Computed values

* rutile GeO2 (space group P42/mnm), (100) surface, 6.6 Å film: HSE03 calculated band-gap energy 3.8 eV [measured: bulk GeO2 (rutile, P42/mnm): band gap 4.68 eV (10 K, optical absorption)]
* wurtzite MgO(10-10) surface (space group No. 186), 14.3 Å thick layer: HSE06@PBE calculated band-gap energy 4.5 eV [measured: bulk MgO (Fm-3m): band gap 7.83 eV]
* HfSiO4 (space group Cmmm), (010) surface, 6.5 Å film: r²SCAN calculated band-gap energy 2.7 eV [measured: bulk HfSiO4 (amorphous): band gap 6.0 eV]
* ordered WAsI0.75Br0.25 (space group No. 6): r2SCAN+D3(BJ) calculated band-gap energy 0.0 eV
* α-GeSe (space group Pnma): PBE0@PBE calculated band-gap energy 1.8 eV [measured: band gap 1.1 eV (orthorhombic distorted rocksalt)]
* PbSn3O8 (space group No. 65): revPBE+D3(BJ) calculated band-gap energy 0.0 eV
* IrSbS(100) surface (space group No. 31), 7.7 Å thick layer: HSE06 (remark: doubtful: the step to a band edge, which was taken from another method's bands, may not hold here) calculated band-gap energy 0.3 eV
* chalcopyrite AgGaS2(110) surface, 6.1 Å thick layer: PBE0@PBE calculated band-gap energy 3.8 eV [measured: bulk AgGaS2 (chalcopyrite, I-42d): band gap 2.7 eV (298 K)]
* bct C(101) surface (space group No. 139), 8.6 Å film with H-terminated surfaces: HSE06 calculated band-gap energy 2.8 eV [measured: bulk C (diamond, Fd-3m): band gap 5.6 eV]
* InTe (space group No. 194), nanosheet, 1 layer thick: HSE06@PBE calculated band-gap energy 2.2 eV [measured: InTe (P63/mmc): band gap 2.1 eV (film, 1 layer, scanning tunnelling spectroscopy)]
* ordered Sn0.5Si0.5(100) surface (space group No. 51), 6.3 Å film with H-terminated surfaces: PBE+D3(BJ) calculated band-gap energy 1.3 eV
* ordered Sn0.25Si0.75(11-20) surface (space group No. 156), 4.0 Å film with H-terminated surfaces: r²SCAN calculated band-gap energy 3.0 eV
* Ba5CdO6 (space group No. 47): HSE06@PBE calculated band-gap energy 2.8 eV
* zinc-blende ZnS (space group F-43m): PBE0@PBE calculated band-gap energy 4.2 eV [measured: band gap 3.84 eV (β, zincblende)]
* Ca2N(11-20) surface (space group No. 166), 3.6 Å thick layer: r²SCAN calculated band-gap energy 0.0 eV
* SiO2(010) surface (space group No. 9), 13.2 Å thick layer: PBE calculated band-gap energy 1.6 eV [measured: bulk SiO2 (phase not stated): band gap 9.0 eV (300 K)]
* ordered Sn0.5Si0.5O2(010) surface (space group No. 65), 12.9 Å thick layer: HSE06@PBE calculated band-gap energy 3.3 eV
* LiFeP(100) surface (space group No. 129), 7.4 Å thick layer: PBE (remark: doubtful) calculated band-gap energy 0.0 eV
* ordered Sn0.5Ge0.5Se (space group No. 26): HSEsol calculated band-gap energy 1.1 eV
* NbO2 (space group No. 70): PBEsol calculated band-gap energy 0.0 eV [measured: NbO2 (I41/a): band gap 0.88 eV]
* RbLi2H3(11-20) surface (space group No. 164), 10.0 Å thick layer: HSE06 (remark: doubtful: the cells may differ in a second way, such as a distortion that only some of them made, so their differences needn't come from the stated change) calculated band-gap energy 2.7 eV
* zinc-blende Si0.5Ge0.5 (space group No. 216): PBE0@PBE calculated band-gap energy 1.7 eV [measured: Si0.5Ge0.5 (alloy, amorphous): optical gap 1.45 eV (film, hydrogenated a-Si,Ge:H, about 50 at.% Ge, glow discharge, Tauc plot)]
* B1 PbTe(001) surface, 12.9 Å thick layer: HSEsol (remark: doubtful: the k-points may have missed a band edge, or a crossing of bands) calculated band-gap energy 1.6 eV [measured: bulk PbTe (Fm-3m): band gap 0.32 eV (direct)]
* YSc2N3 (space group I4/mmm), (110) surface, 4.6 Å film: HSE06 calculated band-gap energy 1.4 eV
* N-melilite La2Si3N4O3: HSE03 calculated band-gap energy 3.9 eV
* In4AlGaN6 (space group No. 8): HSE06@PBE calculated band-gap energy 1.2 eV
* PtNiGeSi(010) surface (space group No. 26), 17.6 Å thick layer: PBEsol calculated band-gap energy 0.0 eV
* Li2PbTa2O7 (space group No. 139): PBE calculated band-gap energy 2.3 eV
* ordered GaS0.5Se0.5, nanosheet: r2SCAN+D3(BJ) calculated band-gap energy 2.7 eV
* MgSn5O6 (space group No. 25), nanosheet, 1 layer thick: HSE06@PBE calculated band-gap energy 3.5 eV
* ordered Ga0.25Al0.75P0.75As0.25 (space group No. 160): HSE06 calculated band-gap energy 2.0 eV
* ordered In0.5Ga0.5P(11-20) surface (space group No. 156), 6.0 Å thick layer: HSE06 calculated band-gap energy 1.8 eV [measured: bulk In0.5Ga0.5P (alloy, F-43m): band gap 1.9 eV (298 K, direct, random alloy (disordered Ga/In))]